DFT results

compound  symmetry  system  method  remark  result  experimental value
Sn3Si7  R3m  -  DFT-r2SCAN  -  formation energy from the elements 0.15 eV atom⁻¹  -
CdZn4S4Se  R3m, No. 160  sheared by +6.75% between the [1-100] and [0001] axes  DFT-PBE  -  mean nearest-neighbour distance 2.396 Å; shortest Zn nearest-neighbour distance 2.359 Å; maximum first-shell Zn–neighbour separation r_max 2.479 Å  -
Sc3InN4  P4/mmm  -  DFT-PBE  -  c33 316.4 GPa; c44 139.1 GPa; polycrystalline Poisson's ratio ν (Hill average) 0.219; longitudinal sound speed in the polycrystalline material 8.224 km/s; polycrystalline shear wave velocity 4.932 km/s; Debye temperature Θ_D from the average sound velocity 710.8 K  -
double perovskite barium yttrium niobate  -  sheared by +3.6% between the [110] and [001] axes  DFT-PBEsol  without LO-TO splitting  highest-frequency Γ mode without LO–TO splitting 804 cm-1  unstrained Ba2YNbO6 (Fm-3m): highest zone-centre phonon 806 cm⁻¹ (powder, Raman)
ordered SnS1.5Se0.5  P3m1, No. 156  ε_biax = -0.5% in the (0001) plane  PBE+D3(BJ)  -  computed electronic band gap 0.56 eV  -
cubic caesium hexafluoroaluminate  -  uniaxial strain ε = +2% along [111]  DFT-PBE  -  V/N 21.0 Å³ per atom  unstrained Cs3AlF6 (Fm-3m): volume 20.26 Å³/atom (diffraction)
indium monobromide  Pm-3m, No. 221  -  DFT-PBE  -  V/N 31.9 Å³ per atom  InBr (Cmcm): volume 32.67 Å³/atom (diffraction)
Sr3P4  Fdd2  -  PBE+D3(BJ)  doubtful  hole eff. mass (directional harmonic avg.) 1.220 m_e  -
In2GeSiO7  Cm  -  DFT-r2SCAN  -  hole eff. mass (directional harmonic avg.) 1.905 m_e  -
Mo2SeS3  -  sheet, +1.6% biaxial strain in its plane  DFT-PBE  -  effective mass of electrons 0.43 m_e  -
GaAlB2N4  Cm, No. 8  ε_biax = -3% in the (100) plane  r2SCAN+D3(BJ)  -  computed E_g (direct) 4.468 eV  -
ordered W0.5Mo0.5Co3  P-6m2, No. 187  ε_biax = -0.5% in the (0001) plane  RPBE  -  density of electronic states g(E) within roughly 0.2 eV on either side of the Fermi level 0.761 states/eV per atom; spin polarisation near the Fermi level -3.71 %; maximum spin magnetic moment on a single atom 0.306 μB  -